First-principles data

Compound & Symmetry & Case & Theory & Remark & Result & measured \\
\hline
Ni$_3$Sb & Pm-3n & - & r2SCAN & - & a-axis lattice constant 4.678 angstrom & - \\
Y$_3$NiAlS$_7$ & P6$_3$ & As$_{S}$ defect (site 3 of 3), site fraction 1/14 & r2SCAN & - & a-axis lattice constant 9.574 angstrom; unit-cell parameter c 6.205 angstrom; ⟨d$_{NN}$⟩ (dopant site, 5-fold coordination) 2.722 angstrom; ΔV/V (per-atom volumes) 0.792 % & - \\
Al$_4$Zr$_2$C$_5$ & C2/m & Co$_{Al}$ defect (site 2 of 2), site fraction 1/12 & r2SCAN & - & a-axis lattice constant 5.797 angstrom; lattice parameter b 3.347 angstrom; unit-cell parameter c 13.70 angstrom; ⟨d$_{NN}$⟩ (dopant site, 4-fold coordination) 2.050 angstrom; ΔV/V (per-atom volumes) -0.533 % & - \\
NaCu$_4$S$_4$ & P-3m1 & Cl$_{S}$ defect (next to 3 Cu and 1 S), 25% Cl-doped & r2SCAN & - & a-axis lattice constant 3.717 angstrom; unit-cell parameter c 13.99 angstrom; ⟨d$_{NN}$⟩ (dopant site, 4-fold coordination) 2.635 angstrom; ΔV/V (per-atom volumes) 11.42 % & - \\
Mg$_3$N$_2$ & R-3c & - & HSE06 & - & a-axis lattice constant 5.381 angstrom; unit-cell parameter c 14.24 angstrom; volumetric mass density 2.816 g/cm^3; average distance from each atom to its closest neighbor 2.086 angstrom; minimum interatomic distance 2.086 angstrom & Mg3N2 (body-centred cubic, Ia-3): density 2.71 g/cm³ \\
CsLaPbF$_6$ & P321 & - & r2SCAN & - & a-axis lattice constant 6.820 angstrom; unit-cell parameter c 7.697 angstrom; volumetric mass density 6.353 g/cm^3; average distance from each atom to its closest neighbor 2.466 angstrom; mean interatomic distance between lead and its 6 nearest neighbouring atoms 2.520 angstrom & - \\
MnCoPt$_6$ & P4/mmm & - & r2SCAN & not the ground state & a-axis lattice constant 3.889 angstrom; unit-cell parameter c 7.792 angstrom & - \\
MgAgCuIn & F-43m & Zn$_{In}$ defect, site fraction 1/8 & r2SCAN & - & a-axis lattice constant 6.477 angstrom; ⟨d$_{NN}$⟩ (dopant site, 8-fold coordination) 2.679 angstrom; ΔV/V (per-atom volumes) -1.433 % & - \\
MoRu$_4$Co$_3$ & Cmm2 & - & PBEsol & - & a-axis lattice constant 5.268 angstrom; lattice parameter b 8.244 angstrom; unit-cell parameter c 4.574 angstrom & - \\
Ti$_5$As$_2$S & Pbam & O$_{S}$ defect, site fraction 1/4 & r2SCAN & - & a-axis lattice constant 6.783 angstrom; lattice parameter b 10.08 angstrom; unit-cell parameter c 3.577 angstrom; ⟨d$_{NN}$⟩ (dopant site, 6-fold coordination) 2.157 angstrom; ΔV/V (per-atom volumes) -2.327 % & - \\
LaPt$_4$Ni & P-31m & Ga$_{Pt}$ defect (6-fold site), site fraction 1/24 & r2SCAN & - & a-axis lattice constant 5.405 angstrom; unit-cell parameter c 8.417 angstrom; ⟨d$_{NN}$⟩ (dopant site, 6-fold coordination) 2.684 angstrom; ΔV/V (per-atom volumes) 0.088 % & - \\
ordered Cd$_{0.5}$Zn$_{0.5}$S$_{0.5}$Se$_{0.5}$ & Pmn2$_1$ & Cl$_{Se}$ defect, site fraction 1/8 & r2SCAN & - & a-axis lattice constant 4.090 angstrom; lattice parameter b 7.099 angstrom; unit-cell parameter c 6.716 angstrom; ⟨d$_{NN}$⟩ (dopant site, 4-fold coordination) 2.684 angstrom; ΔV/V (per-atom volumes) 1.642 % & - \\
Cs3PoSe & P-6 & - & r2SCAN & - & a-axis lattice constant 9.813 angstrom; unit-cell parameter c 6.093 angstrom & - \\
In$_6$P$_2$As$_3$Sb & Pmm2 & - & r2SCAN & - & a-axis lattice constant 4.320 angstrom; lattice parameter b 13.01 angstrom; unit-cell parameter c 6.105 angstrom & - \\
Fe$_5$Co$_3$Pt$_2$ & P4/mmm & - & PBEsol & - & a-axis lattice constant 2.734 angstrom; unit-cell parameter c 16.04 angstrom; volumetric mass density 11.72 g/cm^3; average distance from each atom to its closest neighbor 2.487 angstrom; minimum interatomic distance 2.393 angstrom & - \\
Sc6RhAs2 & P31m & - & r2SCAN & - & a-axis lattice constant 7.384 angstrom; unit-cell parameter c 3.839 angstrom & - \\
RaMoF$_6$ & R-3m & O$_{F}$ defect, site fraction 1/18 & r2SCAN & doubtful: the cells may differ in a second way, such as a distortion that only some of them made, so their differences needn't come from the stated change & a-axis lattice constant 7.628 angstrom; unit-cell parameter c 7.511 angstrom; avg. dopant–NN distance 1.691 angstrom; ΔV/V (per-atom volumes) 0.200 % & - \\
In2Te3 & P1 & - & r²SCAN+D3(BJ) & - & a-axis lattice constant 4.271 angstrom; lattice parameter b 4.342 angstrom; unit-cell parameter c 10.41 angstrom & - \\
B$_3$N$_2$As & R32 & O$_{N}$ defect (site 2 of 2), 25% O-doped & r²SCAN+D3(BJ) & - & a-axis lattice constant 4.315 angstrom; unit-cell parameter c 29.14 angstrom; ⟨d$_{NN}$⟩ (dopant site, 3-fold coordination) 1.515 angstrom; ΔV/V (per-atom volumes) -1.552 % & - \\
RuPtNi$_2$ & P4/mmm & Pd$_{Pt}$ defect, site fraction 1/8 & r2SCAN & - & a-axis lattice constant 2.641 angstrom; unit-cell parameter c 7.144 angstrom; ⟨d$_{NN}$⟩ (dopant site, 12-fold coordination) 2.636 angstrom; ΔV/V (per-atom volumes) -0.148 % & - \\
Mn$_2$V$_2$O$_7$ & P-1 & - & r2SCAN & - & a-axis lattice constant 4.994 angstrom; lattice parameter b 5.405 angstrom; unit-cell parameter c 5.405 angstrom & - \\
D019 WIr$_3$ & - & Nb$_{W}$ defect, site fraction 1/6 & PBEsol & - & a-axis lattice constant 5.495 angstrom; unit-cell parameter c 4.389 angstrom; ⟨d$_{NN}$⟩ (dopant site, 12-fold coordination) 2.742 angstrom; ΔV/V (per-atom volumes) 0.362 % & - \\
SrLa2Cu6 & - & (10-10) film, about 13 Å thick ({11-20} on the underlying hexagonal axes) & PBEsol & - & a-axis lattice constant 3.853 angstrom; lattice parameter b 7.381 angstrom; average distance from each atom to its closest neighbor 2.644 angstrom; thickness excluding van der Waals radii 10.60 angstrom & - \\
Fr2Pd3Te4 & Fmmm & - & r2SCAN & - & a-axis lattice constant 6.999 angstrom; lattice parameter b 12.04 angstrom; unit-cell parameter c 15.16 angstrom; volumetric mass density 6.632 g/cm^3; average distance from each atom to its closest neighbor 2.952 angstrom; minimum interatomic distance 2.640 angstrom & - \\
In$_2$Ga$_4$P$_5$As & R3 & S$_{P}$ defect (next to 4 Ga), site fraction 1/10 & r2SCAN & - & a-axis lattice constant 6.918 angstrom; unit-cell parameter c 19.66 angstrom; ⟨d$_{NN}$⟩ (dopant site, 4-fold coordination) 2.518 angstrom; ΔV/V (per-atom volumes) 1.071 % & - \\
ordered Sn$_{0.2}$Ge$_{0.8}$ & I4$_1$/a & - & r2SCAN & - & a-axis lattice constant 9.252 angstrom; unit-cell parameter c 5.865 angstrom; volumetric mass density 5.415 g/cm^3; average distance from each atom to its closest neighbor 2.500 angstrom; shortest distance between non-H atoms 2.464 angstrom & - \\
CaMgPd$_2$Ga$_2$ & P-3m1 & Au$_{Pd}$ defect, site fraction 1/12 & r2SCAN & - & a-axis lattice constant 4.382 angstrom; unit-cell parameter c 6.895 angstrom; ⟨d$_{NN}$⟩ (dopant site, 7-fold coordination) 2.785 angstrom; ΔV/V (per-atom volumes) 0.500 % & - \\
CaGa$_2$As$_2$O$_7$ & R32 & - & HSE06 & - & a-axis lattice constant 5.186 angstrom; unit-cell parameter c 23.73 angstrom & - \\
HfRhAl & Pnma & - & r2SCAN & - & a-axis lattice constant 6.317 angstrom; lattice parameter b 4.285 angstrom; unit-cell parameter c 7.465 angstrom & - \\
ZrFe$_4$Si$_2$ & P4$_2$/mnm & - & PBEsol & - & a-axis lattice constant 6.842 angstrom; unit-cell parameter c 3.662 angstrom; volumetric mass density 7.184 g/cm^3; average distance from each atom to its closest neighbor 2.342 angstrom; minimum interatomic distance 2.278 angstrom & a = 6.992, c = 3.755 Å (tetragonal ZrFe4Si2-type, powder x-ray diffraction), density 6.63 g/cm³ \\
La$_3$Ag$_3$In & P-1 & Pb$_{Ag}$ defect (next to 1 Ag, 1 In and 7 La), site fraction 1/12 & r2SCAN & - & a-axis lattice constant 4.654 angstrom; lattice parameter b 6.176 angstrom; unit-cell parameter c 15.13 angstrom; ⟨d$_{NN}$⟩ (dopant site, 9-fold coordination) 3.318 angstrom; ΔV/V (per-atom volumes) 1.359 % & - \\
D88 Ti$_5$Si$_3$ & - & Cu$_{Si}$ defect, 16.7% Cu-doped & r2SCAN & - & a-axis lattice constant 7.434 angstrom; unit-cell parameter c 5.136 angstrom; ⟨d$_{NN}$⟩ (dopant site, 11-fold coordination) 2.717 angstrom; ΔV/V (per-atom volumes) -0.020 % & - \\